Relaxed structures from a DFT study of vanadium (V, which isn't a vacancy) on Pb's site in PbTiO3 (P4mm)

They can include metastable forms and reference structures, such as a clean host or a free molecule. Learned potentials proposed many of the starting structures, and made any amorphous part.

A periodic cell (O36Pb11Ti12V, charge -1, atomic moments summing to 3.5 μB), relaxed in r2SCAN with forces of up to 0.15 eV/Å left:
60
Lattice="7.6846 -3.8423 4.4826 3.8423 7.6846 -4.4826 -3.8423 7.6846 4.4826" pbc="T T T"
V 3.846 7.692 -3.617
O 3.847 5.855 -2.79
Ti 5.817 5.756 -2.387
O 1.944 1.947 -0.552
O 1.881 5.775 -0.608
O 5.809 5.788 -0.622
O 1.894 9.628 -0.614
Pb -0.026 3.869 0.071
Pb 3.858 3.858 0.058
Pb 7.738 3.856 0.055
Pb -0.019 7.699 0.099
Pb 3.857 7.719 0.12
Pb 7.692 7.721 0.081
Pb -0.013 11.528 0.081
Pb 3.863 11.54 0.088
O 1.95 0.005 1.604
O 7.687 1.912 1.647
O 3.859 1.951 1.635
O 1.896 3.851 1.643
O 5.786 3.858 1.647
O 9.584 3.855 1.625
O 3.844 5.766 1.636
O 5.758 0.002 1.673
O 0.003 1.847 1.684
O -0.005 5.785 1.674
O 7.684 5.794 1.653
O 1.932 7.702 1.662
O 5.752 7.706 1.651
O -0.003 9.609 1.678
O 3.85 9.631 1.667
O 1.895 11.545 1.668
Ti 5.772 1.932 2.089
Ti 9.571 1.912 2.111
Ti 1.967 1.954 2.07
Ti 1.919 5.778 2.097
Ti 5.765 5.771 2.096
Ti 9.571 5.798 2.104
Ti 1.92 9.617 2.119
Ti 5.786 9.628 2.161
O 1.965 1.938 3.835
O 5.768 -1.894 3.923
O 5.78 1.933 3.857
O -1.897 5.759 3.931
O 1.935 5.756 3.861
O 5.772 5.783 3.862
O 1.925 9.618 3.884
O 5.763 9.594 3.919
Pb -0.002 7.676 4.544
Pb 3.851 3.849 4.605
Pb 3.841 7.665 4.564
O 5.795 0.012 6.166
O 3.852 1.912 6.17
O 1.942 3.851 6.158
O 5.763 3.854 6.178
O 0.027 5.747 6.151
O 3.857 5.789 6.166
O 5.788 7.698 6.169
Ti 1.952 5.769 6.644
Ti 5.759 1.948 6.655
Ti 5.764 5.758 6.656

A periodic cell (O36Pb11Ti12V, charge -1, atomic moments summing to 3.6 μB), relaxed in r2SCAN with forces of up to 0.17 eV/Å left:
60
Lattice="7.6846 -3.8423 4.4826 3.8423 7.6846 -4.4826 -3.8423 7.6846 4.4826" pbc="T T T"
V 3.648 7.524 -3.775
O 3.821 5.785 -2.702
Ti 5.779 5.791 -2.345
O 1.948 1.972 -0.597
O 5.817 5.843 -0.573
O 1.975 9.682 -0.569
O 1.866 5.736 -0.517
Pb -0.038 3.825 0.058
Pb 3.834 3.861 0.09
Pb 7.704 3.902 0.117
Pb -0.006 7.721 0.117
Pb 7.677 7.721 0.094
Pb 3.846 11.546 0.1
Pb 0.028 11.573 0.13
Pb 3.912 7.79 0.196
O 1.807 -0.025 1.533
O -0.056 1.833 1.544
O 5.782 0.014 1.635
O 3.808 1.891 1.649
O 7.69 1.939 1.659
O 1.872 3.839 1.665
O 5.749 3.866 1.665
O -0.012 5.805 1.674
O 3.847 5.78 1.684
O 7.687 5.774 1.689
O 1.927 7.73 1.694
O 0.009 9.636 1.678
O 1.917 11.563 1.692
O 9.595 3.848 1.781
O 5.785 7.755 1.808
O 3.888 9.661 1.811
Ti 1.883 1.918 2.02
Ti 5.75 1.943 2.073
Ti 1.911 5.787 2.088
Ti 5.763 5.807 2.145
Ti 9.601 5.806 2.142
Ti 9.56 1.906 2.205
Ti 1.942 9.639 2.164
Ti 5.873 9.74 2.235
O 1.85 1.867 3.781
O 5.762 1.931 3.838
O 5.73 -1.909 3.88
O -1.934 5.747 3.891
O 1.932 5.801 3.857
O 5.758 5.751 3.909
O 1.887 9.634 3.929
O 6.169 10.031 3.973
Pb 3.872 3.887 4.533
Pb -0.055 7.682 4.52
Pb 3.793 7.65 4.587
O 5.77 0.028 6.145
O 3.855 1.959 6.079
O 1.937 3.882 6.083
O 5.761 3.872 6.145
O 0.003 5.805 6.144
O 3.848 5.797 6.122
O 5.755 7.716 6.155
Ti 5.764 1.952 6.616
Ti 1.926 5.787 6.604
Ti 5.766 5.777 6.612

A periodic cell (O36Pb11Ti12V, atomic moments summing to 2.7 μB), relaxed in r2SCAN with forces of up to 0.19 eV/Å left:
60
Lattice="7.6846 -3.8423 4.4826 3.8423 7.6846 -4.4826 -3.8423 7.6846 4.4826" pbc="T T T"
O 3.808 5.92 -2.796
Ti 5.741 5.781 -2.322
O 1.921 1.882 -0.571
O 5.719 5.786 -0.556
O 1.909 5.715 -0.513
O 1.919 9.633 -0.526
Pb 0.021 3.762 0.116
Pb 3.83 3.795 0.137
Pb 7.612 3.824 0.122
Pb 0.003 7.673 0.121
Pb 7.633 7.696 0.112
Pb 3.814 11.534 0.126
Pb 0.015 11.57 0.142
Pb 3.875 7.693 0.168
V 10.963 3.816 0.44
O 2.049 -0.044 1.734
O -0.033 1.713 1.671
O 3.849 1.919 1.697
O 7.681 1.868 1.68
O 1.853 3.789 1.708
O 5.782 3.829 1.719
O 3.836 5.725 1.723
O -0.001 5.76 1.69
O 7.679 5.79 1.691
O 1.931 7.684 1.718
O -0.005 9.57 1.705
O 1.831 11.54 1.713
O 5.765 -0.068 1.763
O 9.467 3.826 1.806
O 5.749 7.71 1.762
O 3.856 9.661 1.787
Ti 1.892 1.834 2.115
Ti 5.762 1.874 2.147
Ti 1.913 5.742 2.135
Ti 9.59 1.884 2.213
Ti 5.767 5.763 2.158
Ti 9.589 5.77 2.199
Ti 1.919 9.597 2.167
Ti 5.822 9.669 2.16
O 6.008 -2.3 3.899
O 1.907 1.824 3.879
O 5.776 1.902 3.903
O -1.907 5.741 3.895
O 5.778 5.741 3.912
O 1.926 5.763 3.894
O 1.896 9.594 3.928
O 6.022 9.944 3.902
Pb 3.899 3.817 4.501
Pb -0.023 7.63 4.615
Pb 3.797 7.625 4.623
O 1.988 3.813 6.013
O 3.866 1.866 6.105
O 3.868 5.755 6.104
O 5.818 -0.043 6.18
O 5.748 3.819 6.165
O 5.797 7.688 6.199
O 0.031 5.655 6.252
Ti 5.779 1.911 6.623
Ti 1.975 5.662 6.636
Ti 5.779 5.723 6.64

A periodic cell (O69Pb22Ti23V, atomic moments summing to 2.7 μB), relaxed in r2SCAN:
115
Lattice="-11.5269 3.8423 0 0 -11.5269 4.4826 -3.8423 7.6846 8.9651" pbc="T T T"
V -0.553 0 0.433
O -3.843 -1.961 1.679
O -9.673 0.022 1.682
O -5.746 -0.001 1.702
O -7.691 1.883 1.68
O -3.85 1.959 1.677
O -11.559 2.098 1.661
O -9.501 3.837 1.728
O -2.047 -0.001 1.776
Ti -9.618 -1.919 2.134
Ti -5.765 -1.923 2.135
Ti -5.781 1.93 2.135
Ti -9.634 1.967 2.13
Ti -1.932 -1.942 2.186
Ti -1.938 1.939 2.174
O -9.632 -5.799 3.889
O -5.74 -5.78 3.894
O -1.908 -5.753 3.903
O -9.622 -1.925 3.891
O -5.762 -1.925 3.891
O -1.92 -1.942 3.943
O -9.622 1.935 3.892
O -5.778 1.947 3.894
O -1.922 1.95 3.931
O -9.619 5.751 3.875
Pb -7.754 -7.696 4.573
Pb -3.885 -7.661 4.599
Pb -11.507 -3.913 4.567
Pb -7.699 -3.857 4.582
Pb -3.842 -3.84 4.593
Pb -11.508 -0.005 4.593
Pb -7.687 0.016 4.585
Pb -3.849 0.01 4.605
Pb -3.846 3.849 4.601
Pb -11.507 3.856 4.601
Pb -7.668 3.874 4.624
O -5.785 -7.685 6.134
O -1.871 -7.711 6.147
O -11.56 -5.943 6.135
O -3.836 -5.798 6.149
O -7.691 -5.732 6.14
O -9.664 -3.872 6.142
O -11.518 -1.916 6.146
O -7.692 -1.948 6.146
O -5.746 -3.845 6.157
O -1.923 -3.847 6.17
O -3.842 -1.915 6.168
O -9.594 -0.004 6.171
O -5.774 0.007 6.162
O -11.514 1.927 6.177
O -7.677 1.931 6.17
O -3.847 1.924 6.183
O -9.589 3.849 6.188
O -13.45 3.851 6.174
O -11.52 5.76 6.191
O -7.655 5.802 6.243
O -13.443 7.692 6.179
O -5.749 3.878 6.259
Ti -9.636 -5.817 6.592
Ti -5.783 -5.769 6.596
Ti -1.901 -5.771 6.589
Ti -9.606 -1.938 6.606
Ti -5.765 -1.917 6.604
Ti -1.912 -1.915 6.602
Ti -9.594 1.917 6.63
Ti -5.762 1.938 6.649
Ti -13.446 5.774 6.631
Ti -5.695 5.834 6.642
Ti -9.594 5.764 6.652
O -13.426 -1.94 8.346
O -5.782 -5.792 8.353
O -9.593 -1.941 8.366
O -5.776 -1.91 8.36
O -13.429 1.926 8.361
O -9.579 1.925 8.39
O -5.774 1.89 8.405
O -13.453 5.774 8.391
O -9.613 5.763 8.41
O -5.51 6.107 8.389
O -13.463 9.628 8.376
Pb -3.799 -3.844 8.985
Pb -7.69 -3.861 9.056
Pb -11.518 -3.839 9.091
Pb -11.509 -0.011 9.066
Pb -7.648 -0.042 9.107
Pb -3.837 0 9.068
Pb -11.544 3.836 9.082
Pb -7.707 3.802 9.099
Pb -3.828 3.906 9.072
Pb -11.556 7.695 9.083
Pb -7.743 7.682 9.074
O -5.726 -3.853 10.497
O -3.82 -5.758 10.582
O -3.822 -1.931 10.575
O -13.437 -0.003 10.611
O -7.667 1.936 10.648
O -3.844 1.905 10.642
O -9.613 3.829 10.643
O -9.609 -3.849 10.661
O -7.649 -1.972 10.713
O -11.515 -1.91 10.659
O -9.571 -0.013 10.656
O -5.752 -0.043 10.731
O -11.519 1.899 10.662
O -13.444 3.836 10.654
O -5.715 3.856 10.663
O -11.536 5.784 10.66
Ti -5.697 -2.003 11.11
Ti -13.443 -1.902 11.108
Ti -9.587 -1.933 11.118
Ti -13.451 1.897 11.103
Ti -9.602 1.906 11.102
Ti -5.743 1.9 11.115
O -5.514 -2.276 12.858
O -9.608 -1.939 12.874

A periodic cell (O36Pb11Ti12V, charge +3), relaxed in HSE06 with forces of up to 0.31 eV/Å left:
60
Lattice="7.6846 -3.8423 4.4826 3.8423 7.6846 -4.4826 -3.8423 7.6846 4.4826" pbc="T T T"
V 3.807 7.608 -3.396
O 3.816 5.847 -2.769
Ti 5.835 5.65 -2.355
O 2.025 1.953 -0.578
O 5.848 5.617 -0.633
O 1.828 9.647 -0.619
O 1.875 5.64 -0.506
Pb 3.738 11.6 -0.01
Pb -0.025 3.763 0.085
Pb 3.876 3.768 0.077
Pb 7.653 3.809 0.07
Pb -0.039 7.636 0.131
Pb -0.005 11.415 0.085
Pb 3.745 7.547 0.165
Ti 5.797 9.591 1.402
O 5.785 -0.032 1.599
O 5.76 3.766 1.623
O 7.7 5.651 1.621
O 5.743 7.64 1.626
O -0.001 9.579 1.643
O 3.853 9.558 1.647
O 1.874 11.503 1.637
O 1.759 -0.054 1.664
O -0.012 1.711 1.673
O 7.733 1.902 1.689
O 9.732 3.769 1.711
O -0.019 5.695 1.692
O 3.815 5.682 1.659
O 1.91 7.636 1.675
O 3.788 1.81 1.754
O 1.854 3.722 1.787
Ti 5.797 1.864 2.114
Ti 1.873 5.722 2.127
Ti 5.743 5.73 2.069
Ti 9.526 5.778 2.147
Ti 1.935 9.557 2.106
Ti 1.993 1.937 2.166
Ti 9.536 1.785 2.258
O 5.676 -1.872 3.801
O 5.811 1.827 3.827
O 5.775 5.727 3.789
O 1.929 5.787 3.85
O 1.917 9.578 3.829
O -1.852 5.616 3.853
O 1.928 1.867 3.995
Pb 3.971 -0.137 4.465
Pb -0.017 7.641 4.524
Pb 3.989 3.933 4.555
Pb 3.778 7.594 4.575
O 5.775 -0.078 6.143
O 3.823 1.843 6.102
O 1.913 3.79 6.085
O -0.019 5.757 6.127
O 3.873 5.771 6.12
O 5.779 3.809 6.169
O 5.808 7.679 6.201
Ti 5.73 1.903 6.633
Ti 1.956 5.696 6.582
Ti 5.785 5.72 6.687
O 3.731 3.693 8.507

A periodic cell (O36Pb11Ti12V, charge +2, net moment 1 μB), relaxed in HSE06 with forces of up to 0.20 eV/Å left:
60
Lattice="7.6846 -3.8423 4.4826 3.8423 7.6846 -4.4826 -3.8423 7.6846 4.4826" pbc="T T T"
V 3.587 7.426 -3.637
O 3.779 5.843 -2.697
Ti 5.829 5.735 -2.382
O 5.862 5.803 -0.654
O 1.962 1.95 -0.623
O 1.978 9.693 -0.642
O 1.852 5.677 -0.468
Pb 3.837 3.839 0.118
Pb 7.606 3.898 0.135
Pb 7.669 7.721 0.078
Pb 0.051 11.453 0.141
Pb 3.866 11.521 0.075
Pb 0.022 7.705 0.155
Pb 3.943 7.793 0.277
O 1.639 -0.1 1.408
O -0.102 1.638 1.425
O 5.789 0.004 1.616
O 3.782 1.809 1.638
O 7.694 1.934 1.718
O 1.816 3.777 1.675
O 5.737 3.838 1.659
O 3.857 5.741 1.711
O 7.696 5.698 1.703
O -0.004 5.786 1.683
O 1.944 7.716 1.725
O 0.027 9.62 1.67
O 1.889 11.551 1.688
O 9.687 3.774 1.785
O 5.821 7.757 1.857
O 3.938 9.678 1.86
Ti 1.886 1.881 1.968
Ti 5.733 1.924 2.101
Ti 1.918 5.759 2.096
Ti 9.567 5.818 2.116
Ti 5.757 5.824 2.177
Ti 1.987 9.608 2.192
Ti 5.991 9.846 2.249
Ti 9.498 1.817 2.3
O 1.826 1.781 3.682
O 5.687 -1.897 3.808
O 5.724 1.902 3.816
O -1.897 5.678 3.828
O 1.941 5.78 3.82
O 5.769 5.739 3.892
O 1.906 9.628 3.907
O 6.597 10.443 3.916
Pb 7.647 -0.058 4.52
Pb 3.928 3.909 4.512
Pb -0.034 7.666 4.471
Pb 3.794 7.633 4.603
O 5.8 -0.023 6.137
O 3.844 1.941 6.055
O 1.953 3.859 6.051
O -0.011 5.816 6.113
O 3.855 5.794 6.118
O 5.769 3.847 6.151
O 5.786 7.708 6.192
Ti 5.807 1.935 6.612
Ti 5.774 5.744 6.637
Ti 1.936 5.806 6.595

A periodic cell (O36Pb11Ti12V, charge +1, net moment 2 μB), relaxed in HSE06:
60
Lattice="7.6846 -3.8423 4.4826 3.8423 7.6846 -4.4826 -3.8423 7.6846 4.4826" pbc="T T T"
V 3.839 7.679 -3.581
O 3.839 5.885 -2.845
Ti 5.81 5.724 -2.361
O 1.888 1.875 -0.6
O 5.775 5.75 -0.642
O 1.9 5.752 -0.64
O 1.908 9.623 -0.643
Pb 7.701 3.839 0.071
Pb -0.026 3.857 0.086
Pb 3.85 3.858 0.099
Pb -0.017 7.69 0.128
Pb 7.674 7.71 0.114
Pb -0.016 11.517 0.094
Pb 3.865 11.519 0.124
Pb 3.851 7.708 0.155
O 1.792 -0.005 1.63
O -0.007 1.791 1.629
O 5.741 3.834 1.638
O 9.727 3.842 1.626
O 5.791 0 1.661
O 3.827 1.877 1.663
O 7.703 1.96 1.66
O 1.879 3.83 1.667
O 7.697 5.718 1.662
O -0.011 5.775 1.678
O 3.831 5.751 1.656
O 1.927 7.691 1.676
O 5.77 7.685 1.673
O -0.006 9.594 1.685
O 3.844 9.626 1.684
O 1.882 11.541 1.679
Ti 5.765 1.917 2.106
Ti 9.565 1.876 2.126
Ti 1.958 1.962 2.102
Ti 1.904 5.774 2.12
Ti 5.751 5.754 2.111
Ti 9.562 5.809 2.122
Ti 1.911 9.598 2.138
Ti 5.793 9.631 2.156
O 1.931 1.928 3.821
O 5.776 1.911 3.824
O 1.922 5.783 3.84
O 5.769 5.764 3.828
O 5.82 -1.949 3.866
O -1.955 5.809 3.88
O 1.919 9.6 3.859
O 5.825 9.653 3.866
Pb 3.852 3.847 4.599
Pb 0.01 7.668 4.562
Pb 3.836 7.656 4.585
O 3.85 1.907 6.131
O 5.757 3.843 6.149
O 1.921 3.854 6.134
O 3.857 5.779 6.135
O 5.79 -0.007 6.171
O -0.003 5.799 6.175
O 5.797 7.693 6.175
Ti 1.964 5.757 6.638
Ti 5.75 1.952 6.65
Ti 5.755 5.734 6.655

A periodic cell (O36Pb11Ti12V, net moment 3 μB), relaxed in HSE06 with forces of up to 0.12 eV/Å left:
60
Lattice="7.6846 -3.8423 4.4826 3.8423 7.6846 -4.4826 -3.8423 7.6846 4.4826" pbc="T T T"
V 3.844 7.681 -3.48
O 3.843 5.716 -2.849
Ti 5.793 5.723 -2.375
O 1.919 5.74 -0.656
O 5.786 5.731 -0.656
O 1.929 9.638 -0.662
O 1.941 1.929 -0.597
Pb -0.026 3.825 0.089
Pb 7.709 3.843 0.099
Pb 3.845 3.859 0.083
Pb -0.016 7.693 0.125
Pb 3.855 7.707 0.139
Pb 7.676 7.709 0.108
Pb -0.015 11.548 0.102
Pb 3.863 11.517 0.113
O 3.84 1.902 1.643
O -0.004 1.964 1.617
O 5.754 3.843 1.635
O 1.937 3.86 1.638
O 3.848 5.777 1.638
O 1.921 7.686 1.642
O 1.86 -0.002 1.686
O 5.772 -0.004 1.665
O 7.688 1.935 1.661
O 9.668 3.842 1.681
O 7.689 5.741 1.655
O -0.006 5.761 1.661
O 5.782 7.691 1.656
O -0.001 9.606 1.679
O 3.85 9.59 1.665
O 1.94 11.51 1.67
Ti 5.759 1.925 2.103
Ti 9.584 1.877 2.11
Ti 1.944 1.967 2.08
Ti 1.91 5.768 2.103
Ti 5.76 5.758 2.108
Ti 9.585 5.81 2.104
Ti 1.916 9.598 2.127
Ti 5.779 9.62 2.173
O 5.753 1.938 3.821
O 1.931 1.965 3.799
O 1.922 5.776 3.822
O 5.759 5.751 3.825
O 1.928 9.589 3.849
O 5.744 -1.896 3.883
O -1.899 5.753 3.883
O 5.758 9.582 3.882
Pb 3.838 3.843 4.63
Pb 0 7.665 4.58
Pb 3.842 7.659 4.598
O 5.738 0.023 6.148
O 3.84 1.934 6.162
O 1.896 3.845 6.173
O 5.772 3.842 6.158
O 0.002 5.784 6.153
O 3.838 5.756 6.17
O 5.744 7.663 6.16
Ti 5.756 1.941 6.655
Ti 5.757 5.744 6.66
Ti 1.938 5.756 6.655

A periodic cell (O36Pb11Ti12V, charge -1, net moment 4 μB), relaxed in HSE06:
60
Lattice="7.6846 -3.8423 4.4826 3.8423 7.6846 -4.4826 -3.8423 7.6846 4.4826" pbc="T T T"
V 3.839 7.683 -2.985
O 3.842 5.696 -2.806
Ti 5.799 5.736 -2.381
O 1.891 5.742 -0.654
O 5.809 5.759 -0.654
O 1.977 1.976 -0.617
O 1.903 9.633 -0.645
Pb -0.02 3.825 0.077
Pb 3.856 3.857 0.066
Pb 7.724 3.857 0.073
Pb -0.019 7.685 0.117
Pb 3.858 7.702 0.141
Pb 7.677 7.705 0.101
Pb -0.008 11.546 0.088
Pb 3.86 11.518 0.102
O 5.745 -0.011 1.649
O 3.864 1.946 1.611
O 7.663 1.893 1.632
O 1.938 3.866 1.612
O 5.781 3.852 1.633
O -0.005 5.757 1.646
O 3.848 5.768 1.634
O 7.67 5.782 1.642
O 1.912 7.685 1.639
O 1.934 11.505 1.65
O 1.988 0.001 1.658
O -0.001 1.987 1.663
O 9.536 3.845 1.673
O 5.771 7.698 1.657
O -0.004 9.607 1.655
O 3.85 9.602 1.662
Ti 5.761 1.927 2.089
Ti 9.57 1.888 2.103
Ti 1.958 1.958 2.079
Ti 1.916 5.758 2.089
Ti 5.765 5.758 2.101
Ti 9.576 5.8 2.111
Ti 1.918 9.606 2.109
Ti 5.775 9.614 2.175
O 5.753 1.936 3.811
O 1.966 1.961 3.806
O 1.925 5.743 3.809
O 5.765 5.753 3.822
O 1.922 9.601 3.829
O 5.705 -1.866 3.87
O -1.862 5.711 3.87
O 5.723 9.554 3.883
Pb 3.837 3.836 4.639
Pb -0.018 7.665 4.558
Pb 3.831 7.659 4.584
O 5.742 0.028 6.13
O 0.022 5.739 6.12
O 5.74 7.657 6.127
O 3.841 1.928 6.173
O 1.915 3.836 6.171
O 5.775 3.842 6.161
O 3.835 5.761 6.17
Ti 5.76 1.927 6.643
Ti 1.927 5.76 6.642
Ti 5.758 5.755 6.64

A periodic cell (O36Pb11Ti12V, charge -1), relaxed in HSE06 with forces of up to 0.15 eV/Å left:
60
Lattice="7.6846 -3.8423 4.4826 3.8423 7.6846 -4.4826 -3.8423 7.6846 4.4826" pbc="T T T"
V 3.832 7.689 -3.067
O 3.834 5.745 -2.801
Ti 5.769 5.767 -2.406
O 1.891 5.776 -0.678
O 5.783 5.784 -0.673
O 1.906 9.618 -0.666
O 1.966 1.978 -0.609
Pb -0.03 3.907 0.06
Pb 3.82 3.862 0.077
Pb 7.648 3.876 0.056
Pb -0.025 7.689 0.117
Pb 3.853 7.717 0.126
Pb 7.674 7.718 0.101
Pb -0.013 11.478 0.081
Pb 3.856 11.522 0.112
O 5.747 -0.006 1.637
O 3.856 1.946 1.606
O 7.656 1.911 1.613
O 1.913 3.878 1.604
O 5.769 3.863 1.619
O -0.016 5.772 1.642
O 7.663 5.786 1.623
O 1.917 11.51 1.642
O 1.934 0.008 1.655
O -0.012 1.949 1.66
O 9.573 3.859 1.666
O 3.839 5.769 1.662
O 1.891 7.694 1.667
O 5.774 7.708 1.685
O -0.012 9.608 1.654
O 3.842 9.617 1.698
Ti 1.927 1.944 2.06
Ti 5.753 1.935 2.075
Ti 9.583 1.923 2.07
Ti 1.914 5.765 2.1
Ti 5.758 5.77 2.105
Ti 9.588 5.788 2.084
Ti 1.916 9.615 2.118
Ti 5.769 9.62 2.191
O 1.922 1.937 3.789
O 5.767 1.932 3.8
O 1.904 5.753 3.822
O 5.78 5.764 3.828
O 1.909 9.618 3.843
O 5.697 -1.853 3.87
O -1.871 5.721 3.885
O 5.729 9.569 3.902
Pb 3.824 3.833 4.646
Pb 0.03 7.671 4.55
Pb 3.848 7.669 4.596
O 5.745 0.042 6.126
O 0.016 5.751 6.114
O 5.743 7.661 6.123
O 3.836 1.936 6.175
O 1.91 3.842 6.169
O 5.767 3.848 6.162
O 3.83 5.761 6.164
Ti 1.918 5.767 6.642
Ti 5.745 5.762 6.647
Ti 5.747 1.936 6.657

A periodic cell (O36Pb11Ti12V, charge -1, net moment 2 μB), relaxed in HSE06 with forces of up to 0.11 eV/Å left:
60
Lattice="7.6846 -3.8423 4.4826 3.8423 7.6846 -4.4826 -3.8423 7.6846 4.4826" pbc="T T T"
V 3.828 7.69 -3.425
O 3.831 5.814 -2.775
Ti 5.795 5.76 -2.388
O 1.856 5.765 -0.651
O 5.802 5.785 -0.659
O 1.93 1.949 -0.598
O 1.869 9.63 -0.645
Pb -0.035 3.875 0.089
Pb 3.839 3.86 0.082
Pb 7.703 3.866 0.075
Pb -0.027 7.692 0.122
Pb 7.673 7.716 0.105
Pb -0.021 11.511 0.11
Pb 3.855 11.529 0.117
Pb 3.849 7.717 0.16
O 1.968 0.005 1.623
O 7.658 1.9 1.628
O 3.856 1.955 1.617
O 1.904 3.863 1.621
O 5.772 3.866 1.634
O 9.538 3.858 1.644
O 3.835 5.776 1.625
O 7.662 5.808 1.642
O 1.914 7.696 1.647
O 5.738 -0.01 1.654
O -0.013 1.883 1.695
O -0.016 5.779 1.662
O 5.744 7.712 1.655
O -0.016 9.603 1.672
O 3.839 9.617 1.664
O 1.897 11.524 1.66
Ti 1.956 1.948 2.071
Ti 5.757 1.932 2.086
Ti 9.553 1.915 2.101
Ti 1.905 5.761 2.093
Ti 5.759 5.766 2.097
Ti 9.559 5.793 2.107
Ti 1.904 9.619 2.117
Ti 5.778 9.629 2.167
O 1.964 1.945 3.799
O 5.766 1.93 3.817
O 1.923 5.746 3.816
O 5.766 5.776 3.825
O 1.915 9.613 3.841
O 5.738 -1.89 3.877
O -1.903 5.749 3.89
O 5.754 9.597 3.885
Pb 3.835 3.838 4.628
Pb -0.011 7.673 4.565
Pb 3.833 7.666 4.604
O 0.019 5.735 6.135
O 5.758 7.675 6.149
O 5.769 0.026 6.152
O 3.84 1.919 6.168
O 1.92 3.839 6.156
O 5.756 3.847 6.166
O 3.836 5.77 6.157
Ti 1.929 5.767 6.639
Ti 5.748 1.937 6.655
Ti 5.745 5.76 6.651

A periodic cell (O36Pb11Ti12V, charge +3), relaxed in DD-RSH-CAM with forces of up to 0.13 eV/Å left:
60
Lattice="7.6846 -3.8423 4.4826 3.8423 7.6846 -4.4826 -3.8423 7.6846 4.4826" pbc="T T T"
V 3.808 7.61 -3.35
O 3.82 5.855 -2.747
Ti 5.835 5.645 -2.352
O 2.031 1.95 -0.595
O 5.865 5.59 -0.642
O 1.807 9.666 -0.627
O 1.871 5.629 -0.508
Pb 3.727 11.613 -0.008
Pb -0.02 3.755 0.091
Pb 3.872 3.759 0.092
Pb 7.645 3.81 0.086
Pb -0.04 7.635 0.142
Pb -0.005 11.413 0.09
Pb 3.747 7.546 0.18
Ti 5.799 9.593 1.386
O 5.779 -0.029 1.59
O 5.762 3.763 1.623
O 7.701 5.651 1.62
O 5.745 7.641 1.602
O -0.002 9.582 1.637
O 3.854 9.556 1.621
O 1.875 11.505 1.629
O 1.753 -0.052 1.69
O -0.009 1.706 1.7
O 7.732 1.897 1.709
O 9.74 3.771 1.736
O -0.018 5.694 1.682
O 3.816 5.685 1.654
O 1.909 7.636 1.665
O 3.786 1.813 1.759
O 1.855 3.72 1.793
Ti 5.799 1.86 2.122
Ti 1.873 5.723 2.121
Ti 5.745 5.735 2.057
Ti 9.523 5.778 2.15
Ti 1.939 9.558 2.089
Ti 1.997 1.939 2.18
Ti 9.535 1.782 2.266
O 5.666 -1.872 3.775
O 5.811 1.817 3.822
O -1.849 5.611 3.826
O 5.776 5.734 3.766
O 1.923 5.799 3.832
O 1.923 9.582 3.802
O 1.939 1.875 3.997
Pb 3.988 -0.147 4.474
Pb -0.024 7.646 4.531
Pb 3.993 3.94 4.568
Pb 3.77 7.593 4.59
O 5.777 -0.083 6.135
O 3.821 1.849 6.088
O 1.915 3.789 6.07
O -0.024 5.756 6.115
O 3.871 5.768 6.112
O 5.78 3.81 6.163
O 5.81 7.679 6.213
Ti 5.728 1.9 6.62
Ti 1.95 5.693 6.572
Ti 5.784 5.723 6.684
O 3.739 3.702 8.567

A periodic cell (O36Pb11Ti12V, charge +2, net moment 1 μB), relaxed in DD-RSH-CAM with forces of up to 0.16 eV/Å left:
60
Lattice="7.6846 -3.8423 4.4826 3.8423 7.6846 -4.4826 -3.8423 7.6846 4.4826" pbc="T T T"
V 3.587 7.429 -3.638
O 3.772 5.848 -2.707
Ti 5.826 5.734 -2.389
O 5.866 5.792 -0.676
O 1.969 9.698 -0.663
O 1.959 1.939 -0.627
O 1.849 5.68 -0.479
Pb -0.041 3.796 0.051
Pb 3.838 3.846 0.128
Pb 7.654 7.73 0.088
Pb 3.872 11.509 0.086
Pb 7.593 3.902 0.155
Pb 0.027 7.706 0.171
Pb 0.054 11.44 0.166
Pb 3.96 7.805 0.289
O 1.631 -0.106 1.409
O -0.108 1.632 1.424
O 5.787 0 1.614
O 3.78 1.813 1.622
O 7.688 1.927 1.731
O 1.825 3.777 1.657
O 5.737 3.836 1.658
O 3.862 5.75 1.711
O 7.695 5.702 1.699
O -0.001 5.789 1.68
O 1.951 7.72 1.727
O 0.028 9.619 1.675
O 1.892 11.548 1.681
O 9.69 3.769 1.777
O 5.822 7.756 1.857
O 3.942 9.679 1.859
Ti 1.884 1.878 1.956
Ti 5.727 1.919 2.096
Ti 1.92 5.758 2.087
Ti 9.568 5.818 2.109
Ti 5.759 5.821 2.178
Ti 1.988 9.61 2.194
Ti 9.493 1.815 2.3
Ti 6.005 9.86 2.268
O 1.825 1.783 3.655
O 5.681 -1.884 3.796
O 5.706 1.897 3.8
O -1.884 5.677 3.815
O 1.943 5.773 3.8
O 5.766 5.738 3.883
O 1.911 9.629 3.897
O 6.614 10.462 3.919
Pb 3.936 3.912 4.526
Pb -0.03 7.662 4.482
Pb 3.789 7.626 4.635
O 5.792 -0.022 6.132
O 3.845 1.947 6.07
O 1.957 3.858 6.066
O -0.013 5.805 6.107
O 3.854 5.791 6.125
O 5.772 3.848 6.154
O 5.78 7.703 6.21
Ti 5.812 1.932 6.611
Ti 5.773 5.744 6.642
Ti 1.927 5.806 6.594
